DFT results

## TaCr2 (P63/mmc), +2.4% biaxial strain in the (11-20) plane
PET-OMAD-S (machine-learned potential) results
E(ε) − E(0): 9.047 meV per atom
mean biaxial stress (tension positive): 4.917 GPa

## Ta$_{3}$CaPb$_{2}$O$_{9}$ (P4/mmm), -0.5% biaxial strain in the (001) plane
PET-MAD-S 1.6 (machine-learned potential) results
volume per atom: 13 Å³ per atom

## VTa$_{2}$O$_{6}$ (P-42$_{1}$m)
PET-OMat-S (machine-learned potential) results
volume per atom: 12 Å³ per atom
expt.: VTa2O6 (P42/mnm): volume = 11.05 Å³/atom (diffraction)

## Ga$_{4}$ZnCdO$_{8}$ (C2/m), -0.5% biaxial strain in the (001) plane
PBE+D3 results
computed band-gap energy: 0.8 eV

## FeMn$_{2}$O$_{6}$, 2D sheet
GGA-PBEsol results
remark: not the ground state
unit-cell edge length a: 4.914 Å
average distance from each atom to its closest neighbor: 1.894 Å
thickness between the outermost atoms: 1.921 Å

## anosovite-type Ta$_{3}$N$_{5}$, -1% biaxial strain in the (001) plane
GGA-PBEsol results
unit-cell edge length a: 3.845 Å
lattice parameter b: 10.12 Å
c-axis lattice parameter: 10.33 Å
crystallographic density D$_{x}$: 10.13 g cm⁻³
average distance from each atom to its closest neighbor: 1.984 Å
shortest center-to-vertex distance in the N coordination polyhedron: 1.940 Å
expt.: Ta3N5 (Cmcm): a = 3.886, b = 10.212, c = 10.262 Å (diffraction, on the paper's own axes); unstrained Ta3N5 (Cmcm): density = 9.85 g/cm³

## Mg3 S1 Se1 Te1 (P3m1, trigonal), uniaxial strain ε = +1% along [11-20]
CHGNet 0.3.0 (machine-learned potential) results
volume per atom: 28 Å³ per atom

## PdCs$_{2}$I$_{2}$F$_{4}$ (C2/m), -1% uniaxial strain along [010]
GGA-PBEsol results
remark: doubtful: the cell may not be fully relaxed
computed lowest direct bandgap: 0.597 eV

## AgSbS$_{2}$ (Pmmm), +0.8% biaxial strain in the (001) plane
GGA-PBEsol results
unit-cell edge length a: 3.536 Å
lattice parameter b: 3.784 Å
c-axis lattice parameter: 7.164 Å
crystallographic density D$_{x}$: 5.088 g cm⁻³
average distance from each atom to its closest neighbor: 2.496 Å
shortest center-to-vertex distance in the Sb coordination polyhedron: 2.692 Å
expt.: unstrained AgSbS2 (miargyrite, C2/c): density = 5.25 g/cm³

## Ni3Sn2 (Pnma), +2% biaxial strain in the (001) plane
GGA-PBEsol results
computed band-gap energy: 0.0 eV

## AlSc$_{3}$O$_{6}$ (R3)
GGA-PBE results
volume per atom: 11 Å³ per atom

## Fe$_{3}$V$_{3}$C (Fd-3m)
GGA-PBE results
formation energy per atom: -0.2 eV atom⁻¹

## Mo$_{3}$WSe$_{2}$Te$_{6}$ (P3m1), -1.5% uniaxial strain along [1-100]
rev-vdW-DF2 results
volume per atom: 24 Å³ per atom

## C$_{5}$SiN$_{8}$ (I-4)
GGA-PBEsol results
remark: doubtful: it includes the strain energy of another functional's geometry
formation energy per atom: 0.3 eV atom⁻¹

## Ga3Al2P5 (R3m)
GFN1-xTB (tight binding) results
volume per atom: 22 Å³ per atom

## BiInSe (P3m1), +1.6% biaxial strain in the (0001) plane
PBE+D3(BJ) results
mean density of states in a window of roughly ±0.4 eV centred on E$_{F}$: 0.527 states/eV per atom